Computed values

We ran MACE-MPA-0 (machine-learned potential) on InGa5B2Sb8 (space group R3m, rhombohedral) and found that its volume per atom is 27.6 A^3/atom.

When pyrite-type SiO2 (space group Pa-3, cubic) is calculated with MACE-MPA-0 (machine-learned potential), the volume per atom is 7.5 A^3/atom. Experiment gives SiO2 (P3121) a volume of 12.62 Å³/atom (diffraction).

We ran DFT-LDA on PoTeSe4 (space group P2/m) and found that its volume per atom is 26.9 A^3/atom.

When GeSbTe3 (space group P21/m) (at 1 GPa) is calculated with r2SCAN+rVV10, the volume per atom is 29.5 A^3/atom.

When InSiCN (space group P3m1, trigonal) is calculated with DFT (PBEsol), the volume per atom is 12.5 A^3/atom.

We ran SevenNet-l3i5 (machine-learned potential) on Cs2ZrBr5I (space group I4mm, tetragonal) (+0.8% biaxial strain in the (100) plane) and found that its volume per atom is 41.3 A^3/atom.

When cristobalite-type BAsO4 (+1.2% biaxial strain in the (110) plane) is calculated with DFT (r2SCAN), the volume per atom is 11.7 A^3/atom. In the lab, unstrained BAsO4 (I-4) shows a volume of 11.26 Å³/atom (diffraction).

When the indium aluminum nitride InAl2N3 (space group Imm2, orthorhombic) is calculated with r2SCAN+D3(BJ), the volume per atom is 11.8 A^3/atom.

We ran MACE-MPA-0 (machine-learned potential) on La2FeZnO6 (space group R-3) and found that its volume per atom is 12.3 A^3/atom.

We ran PET-OMat-S (machine-learned potential) on CsKWO2F4 (space group Cm, monoclinic) (-1.5% biaxial strain in the (001) plane) (remark: doubtful: it relaxed to a cell whose proportions differ from the given one's by over 8%) and found that its volume per atom is 20.0 A^3/atom.

When FeMg2 intermetallic (space group Cmcm, orthorhombic) is calculated with SevenNet-0 (machine-learned potential), the volume per atom is 17.3 A^3/atom.

We ran r2SCAN+SOC on Mg2ScCu (space group I4/mmm) and found that its volume per atom is 19.5 A^3/atom.

When RhNi2Mg3 (space group P4/mmm) is calculated with DFT (r2SCAN), the volume per atom is 14.1 A^3/atom.

When ZnCdHgSe2Te (space group Cm) is calculated with MACE-MPA-0 (machine-learned potential), the volume per atom is 30.1 A^3/atom.

When Ru2Pt intermetallic (space group R32, rhombohedral) is calculated with DFT (r2SCAN), the volume per atom is 14.1 A^3/atom.

When Ca3SeC3 (space group P-6m2) is calculated with vdW-DF3-opt2, the volume per atom is 18.6 A^3/atom.

We ran DFT (PBEsol) on SiSn (space group R-3m, rhombohedral) (-1% uniaxial strain along [0001]) and found that its volume per atom is 26.5 A^3/atom.

We ran BEEF-vdW on the tin silicide Sn2Si3 (space group R3m, rhombohedral) and found that its volume per atom is 26.5 A^3/atom.

We ran MS-PBEl on MoRh2 intermetallic (space group Immm, orthorhombic) and found that its volume per atom is 14.2 A^3/atom.

When the indium bismuth tantalum oxide In3BiTa4O16 (space group P1, triclinic) is calculated with DFT (PBEsol), the volume per atom is 12.4 A^3/atom.

When the yttrium lutetium aluminum oxide Y2LuAlO (space group P4/mmm, tetragonal) (at 5 GPa) is calculated with vdW-DF2, the volume per atom is 20.7 A^3/atom.

We ran r2SCAN+rVV10 on Pb3SnO6 (space group R-3) (+2% uniaxial strain along [11-20]) and found that its volume per atom is 14.3 A^3/atom.

When Ba2Sr2O3 (space group Cmm2) is calculated with hybrid DFT (HSE06), the volume per atom is 28.9 A^3/atom.

When the barium calcium indium nitride BaCaIn2N2 (space group Imma, orthorhombic) is calculated with PET-OMAD-S (machine-learned potential), the volume per atom is 20.8 A^3/atom.